## CdAl10O16 in R3m
r2SCAN results
atomic volume: 9.6 Å³/atom

## AuCd2 in P63/mmc
r2SCAN results
atomic volume: 19.7 Å³/atom

## MgZnO2 in P3m1
HSE06 results
atomic volume: 11.9 Å³/atom

## ScTe2 in Pnma
r²SCAN+U+rVV10 results
atomic volume: 31.2 Å³/atom

## Zr3Cu4Ga4 in Immm
r2SCAN results
atomic volume: 15.8 Å³/atom

## Fe2Co3Al in Cmmm
r2SCAN results
atomic volume: 11.4 Å³/atom

## Ba2ZnTeO6 in C2/m
r2SCAN results
atomic volume: 14.1 Å³/atom

## ZnInAsTe in R3m
HSE06+D3 results
atomic volume: 27.5 Å³/atom

## trirutile-type lithium hexafluorotitanate
HSE06 results
atomic volume: 10.8 Å³/atom
lab value: volume 10.64 Å³/atom (diffraction)

## Na3Co2SbO6 in C2/m
r²SCAN+U results
atomic volume: 11.1 Å³/atom

## La3Pt4 in R-3
r²SCAN+D4 results
atomic volume: 23.1 Å³/atom

## SrSb4O11 in P6_322
r2SCAN results
atomic volume: 12.9 Å³/atom

## K2BaO2 in P-3m1
r²SCAN+rVV10 results
atomic volume: 20.7 Å³/atom

## Ti3BiTe in P4/nmm
r2SCAN results
atomic volume: 23.4 Å³/atom

## lutetium oxide hydroxide (LuO(OH)) in P2_1/m
HSE06 results
atomic volume: 10.5 Å³/atom

## La4CoNi in Pmc21
r2SCAN results
atomic volume: 26.9 Å³/atom